DFT results

CsCl-type AuZn, -3.6% biaxial strain in the (001) plane / DFT-LDA / theoretical band gap 0.00 eV [measured: unstrained AuZn (CsCl type, Pm-3m): band gap = 0 eV (a metal, no gap)]
BaSrZr2O6 (Amm2) / GGA-PBEsol / theoretical band gap 3.14 eV
CuZnO2 (No. 115), +2% biaxial strain in the (001) plane / DFT-LDA / theoretical band gap 0.00 eV
Ag5CuSn2 (No. 25), +1.5% uniaxial strain along [100] / GGA-PBE / theoretical band gap 0.00 eV
LaLuZr2O7 (No. 74) / GGA-PBEsol / theoretical band gap 2.98 eV
CdZnAsI (R3m) / r2SCAN0 / theoretical band gap 1.40 eV
LuTaO4 (No. 115), at 6 GPa / GW (G0W0 from PBE) (remark: doubtful: the step to a band edge, which was taken from another method's bands, may not hold here) / theoretical band gap 2.11 eV
GaSnSbS4, nanosheet / r2SCAN meta-GGA / theoretical band gap 0.58 eV
tetragonal TlInTe2 (No. 140) / rSCAN / theoretical band gap 0.88 eV [measured: band gap = 0.86 eV (indirect)]
WTiMo2Te8 (Pmm2) / vdW-DF-cx / theoretical band gap 0.00 eV
Na4SrCS (P-6m2) / optB88-vdW / theoretical band gap 0.00 eV
KSc3VP4 (No. 215) / r2SCAN meta-GGA / theoretical band gap 0.00 eV
BaSe3 (No. 113), +1.5% uniaxial strain along [100] / GLLB-SC / theoretical band gap 1.90 eV [measured: unstrained BaSe3 (P-421m): band gap = 1.6 eV (powder, optical absorption edge)]
Mo2SSe3 (No. 164), -1.5% biaxial strain in the (0001) plane / HSE06@PBE / theoretical band gap 1.06 eV
chalcopyrite ZnSiP2 (I-42d), on the lattice of ZnGeP2 / GLLB-SC / theoretical band gap 2.44 eV [measured: unstrained ZnSiP2 (chalcopyrite, I-42d): band gap = 2.1 eV]
K5Cl4I (No. 166), at 4 GPa / WC / theoretical band gap 3.92 eV